{"formula": "Pb₂AsNbO₆", "sg": "Amm2", "xc": "MACE-MPA-0 (machine-learned potential)", "remark": "doubtful: it relaxed to a cell whose proportions differ from the given one's by over 8%", "lowest zone-centre optic mode frequency (negative when imaginary) [cm⁻¹]": -105.2}
{"formula": "W2GeSiO8", "sg": "Pmmm", "xc": "PET-OMAD-S (machine-learned potential)", "incompressibility [GPa]": 252}
{"formula": "HgBeF₃", "sg": "Pm3̄m", "xc": "LDA", "near-Fermi-level density of states (DOS, window half-width ≈ 0.2 eV) [states/eV per atom]": 0.335}
{"formula": "Ni₉Fe₂Mn", "sg": "P4/mmm", "case": "+3% biaxial strain in the (110) plane, other dimensions held", "xc": "revPBE", "theoretical E_gap [eV]": 0.00}
{"formula": "Pt₅CoFe₄", "sg": "P4/mmm", "xc": "PBEsol", "formation enthalpy [eV per atom]": -0.17}
{"formula": "Ni₆FeMn", "sg": "Cmmm", "xc": "LDA", "net spin moment [Bohr magnetons per atom]": 1.14}
{"formula": "TaMgO₃", "sg": "Pm3̄m", "xc": "PBEsol", "V/N [Å3/atom]": 12.5}
{"formula": "Cu₅Ni₃", "sg": "Cm", "case": "+2.25% biaxial strain in the (001) plane", "xc": "MACE-MPA-0 (machine-learned potential)", "energy difference ΔE with respect to the unstrained lattice [meV atom⁻¹]": 6.502, "average in-plane stress (tensile positive) [GPa]": 3.888}
{"formula": "TaAlO₄", "sg": "Cmmm", "case": "+2% biaxial strain in the (100) plane, other dimensions held", "xc": "HSE06@PBE", "theoretical E_gap [eV]": 3.86}
{"formula": "ordered AlSe₀.₈₇₅S₀.₁₂₅", "sg": "Pm", "xc": "rev-vdW-DF2", "V/N [Å3/atom]": 24.7}
{"formula": "Ni3Si", "sg": "Pm-3m", "xc": "LDA", "incompressibility [GPa]": 265}
{"formula": "E-phase NiTiSi", "case": "at 3 GPa", "xc": "PET-MAD-S 1.6 (machine-learned potential)", "V/N [Å3/atom]": 12.8, "lab value": "NiTiSi (Pnma) at ambient pressure: volume 13.19 Å³/atom (diffraction)"}
{"formula": "Cd₃Sb₂", "sg": "Pn3̄m", "xc": "r2SCAN", "a-axis length [angstrom]": 6.763, "theoretical density [g/cc]": 6.235, "mean nearest-neighbour distance [angstrom]": 2.929, "lab value": "Cd3Sb2 (monoclinic): density 7.07 g/cm³"}
{"formula": "HgMn₃SeSTe₂", "sg": "P3m1", "xc": "PBEsol", "formation enthalpy [eV per atom]": -0.08}
{"formula": "SnMg₂SiO₆", "sg": "R3", "case": "+1.5% biaxial strain in the (0001) plane", "xc": "PBE", "a-axis length [angstrom]": 5.162, "unit cell dimension c [angstrom]": 13.67, "theoretical density [g/cc]": 4.600, "mean nearest-neighbour distance [angstrom]": 1.911, "shortest bond length from O to its first coordination sphere [angstrom]": 1.805, "longest O–X distance (X = first-shell neighbor) [angstrom]": 2.180}
{"formula": "Ge₂Ga₂Te₅", "sg": "P3̄m1", "case": "+2.4% biaxial strain in the (0001) plane", "xc": "r²SCAN+rVV10", "strain perpendicular to the (0001) plane [%]": -2.116}